Crystal, Symmetry, System, Theory, Remark, Result, measured
In₃GaPSb₃, "Pm, #6", +4.5% [001]/[010] shear strain, DFT (PBEsol), -, lowest ω_opt(Γ) (< 0 if imaginary) 25.45 cm-1, -
Ca₂MgTe₃, "P-3m1, #164", -, PET-OMAD-S (machine-learned potential), -, B0 43 GPa, -
GaPO4, I-4, -, DFT-LDA, -, ΔHf -2.4 eV atom⁻¹, "GaPO4 (trigonal, P3121): formation enthalpy = -1413 kJ/mol"
wurtzite gallium nitride, -, "ε_[1-100] = +2.4%, uniaxial", DFT (PBEsol), -, cell volume per atom 12 Å³ per atom, unstrained GaN (P63mc): volume = 11.52 Å³/atom (diffraction)
Be₃ZnS₂Se₂, "R3m, #160", "(0001) biaxial strain, ε = -4.5%", DFT (PBEsol), -, strain energy 40.98 meV per atom; avg. in-plane stress (+ = tension) -9.339 GPa, -
CrMo3Ru2, R-3m, -, MACE-MPA-0 (machine-learned potential), -, cell volume per atom 14 Å³ per atom, -
NaAcSbH, "P-6m2, #187", "ε_[0001] = +1%, uniaxial", rVV10, -, strain energy 0.540 meV per atom; uniaxial tensile stress (negative in compression) 0.733 GPa, -
Ba₂NF, "R-3m, #166", -, DD-r2SCANH, -, computed min. direct gap 2.468 eV, -
HfZr3B4, Cm, -, optB86b-vdW, -, mean density of states in a window of roughly ±0.4 eV centred on EF 0.633 states/eV per atom, -
Ti2NbRh3, P4/mmm, -, r2SCAN+SOC, doubtful: it includes the strain energy of another functional's geometry, ΔHf -0.7 eV atom⁻¹, -
NaCl-type cadmium sulfide, -, "ε_[111] = -1%, uniaxial", PBE0, -, computed bandgap energy 1.5 eV, unstrained CdS (phase not stated): band gap = 2.4 eV (bulk macrocrystals)
Ta₅NbN₆, "Imm2, #44", -, PET-MAD-S 1.6 (machine-learned potential), -, ΔHf -1.3 eV atom⁻¹, -
LiNbO3-type ZnSnO3, R3c, -, evGW@r2SCAN, -, computed min. direct gap 3.899 eV, band gap = 3.4 eV
CuZn2AlS4, I-42m, -, r2SCAN+D3(BJ)-ATM, -, total (electronic + ionic) dielectric constant 8, -
Bi₂O₂ClBr, "P4mm, #99", -, DFT (PBEsol), -, "density ρ 7.962 g/cm^3; average distance from each atom to its closest neighbor 2.579 angstrom; a-axis length 3.894 angstrom; c-axis lattice parameter 7.776 angstrom; ⟨dNN⟩ (Bi site, 4-fold coordination) 2.319 angstrom", -
Sr₂PdGa₃, "P-6m2, #187", -, MS-PBEl, -, cell volume per atom 26 Å³ per atom, -
La6As2SbBi3, C2/m, at 1.5 GPa, DFT (PBEsol), -, lowest ω_opt(Γ) (< 0 if imaginary) 44.38 cm-1, -
Si₃C₂Ge, "I-4m2, #119", -, PET-MAD-S 1.6 (machine-learned potential), without LO-TO splitting, highest Γ-point phonon frequency 773 cm-1, -
CsKIn₂Pb₂, "P4mm, #99", -, r2SCAN+rVV10, -, ΔHf -0.3 eV atom⁻¹, -
AlGe, Cm, -, optB86b-vdW, -, cell volume per atom 21 Å³ per atom, -
BaTiP2S8, P-3, +4.5% biaxial strain in the (0001) plane, vdW-DF-C09, -, strain energy 25.30 meV per atom; avg. in-plane stress (+ = tension) 3.909 GPa, -
silver metaborate, "I-42d, #122", -, DFT (PBEsol), -, "C33 269.6 GPa; C44 94.17 GPa; Poisson's ratio (Voigt–Reuss–Hill average) 0.323; longitudinal sound speed in the polycrystalline material 6.831 km/s; speed of sound (shear waves, polycrystal) 3.493 km/s; θD from the mean sound velocity 557.4 K", -
SrYAg₂, "P4/mmm, #123", -, PET-OMAD-S (machine-learned potential), without LO-TO splitting, highest Γ-point phonon frequency 141 cm-1, -
Ga₃AlPBi₃, "Amm2, #38", -, DFT-LDA, -, cell volume per atom 28 Å³ per atom, -
ZrWO4, Cmmm, -, HSE06 hybrid DFT, -, computed bandgap energy 0.0 eV, -
Li₃H₂F, "Immm, #71", -, DFT (PBEsol), -, mh* (harmonic average over directions) 0.857 m_e; arithmetic mean of the Voigt and Reuss shear moduli 44.45 GPa; aggregate Young's modulus Y (VRH) 100.9 GPa; Poisson's ratio (Voigt–Reuss–Hill average) 0.135; longitudinal sound speed in the polycrystalline material 8.550 km/s, -
BiSO, "I4/mmm, #139", -, HSE06 hybrid DFT, -, computed min. direct gap 1.821 eV, -
ZrIrCoAl, F-43m, -, PBEsol+SOC, -, mean density of states in a window of roughly ±0.2 eV centred on EF 0.371 states/eV per atom; maximum site-projected spin moment 0.957 μB; largest magnitude of the atomic orbital moment μL 0.016 μB, -
Fe₅W₃, "R32, #155", -, HSE06 hybrid DFT, -, computed bandgap energy 0.0 eV, -
WMo₃Te₈, "Imm2, #44", "(010) biaxial strain, ε = +1.5%", r2SCAN+rVV10, -, strain energy 5.477 meV per atom; avg. in-plane stress (+ = tension) 2.234 GPa, -
MgV₂Ga₄, "I4/mmm, #139", -, HSE06 hybrid DFT, -, mean density of states in a window of roughly ±0.2 eV centred on EF 0.301 states/eV per atom, -
SrCuO₆I, "P312, #149", "ε_[1-100] = -0.75%, uniaxial", AM05, -, magnetic moment 0.2 Bohr magnetons per atom, -